Simulation summary

- MgZn3O4 (P3m1): HSE06@PBE theoretical band gap E<sub>g</sub> 2.99 eV; vs experimental value: Mg0.25Zn0.75O (alloy, wurtzite, P63mc): band gap 3.8 eV (film, 300 K, optical absorption)
- ordered K<sub>0.5</sub>Na<sub>0.5</sub>H (P4/mmm), +3% shear strain between [110] and [001]: DFT-LDA nearest-neighbor distance averaged over all atoms 2.575 Å, shortest Na–neighbor distance in the first coordination shell 2.575 Å, d<sub>max</sub> from Na to its first coordination shell 2.579 Å
- α-titanium: DFT (PBE) (remark: without LO-TO splitting) highest optical phonon frequency at Γ 175 cm^-1
- LiORbS (P3m1): revPBE electron effective mass 1.01 m_0